First-principles data

According to CHGNet 0.3.0 (machine-learned potential), HfTiSiGe (P2₁/m, no. 11) ((001) biaxial strain, ε = +0.8%) has a volume of 17 Å³ per atom.

According to HSE06, Ag₂PuCl₆ (C2/m, no. 12) has a volume of 30 Å³ per atom.

According to PBEsol, LuAgMo₂O₈ (P3̄m1, no. 164) (15 GPa) has a volume of 14 Å³ per atom.

According to rev-vdW-DF2, W₂MoS₂Se₂Te₂ (P3m1, no. 156) has a volume of 22 Å³ per atom.

At the PBEsol level, CsYHgSe₃ (Cmcm, no. 63) (uniaxial strain ∥ [010]: +0.75%) shows a volume of 31 Å³ per atom. Experimentally, unstrained CsYHgSe3 (Cmcm) has a volume of 30.65 Å³/atom (153 K, diffraction).

According to MACE-MPA-0 (machine-learned potential), Cd₂SiTe₄ (I4̄2m, no. 121) has a volume of 36 Å³ per atom.

According to PBEsol, Ca₂LaGaCu₂Se₆ (Pm, no. 6) has a volume of 23 Å³ per atom.

At the LDA level, In₃PtAu₂ (P4/mmm, no. 123) shows a volume of 19 Å³ per atom.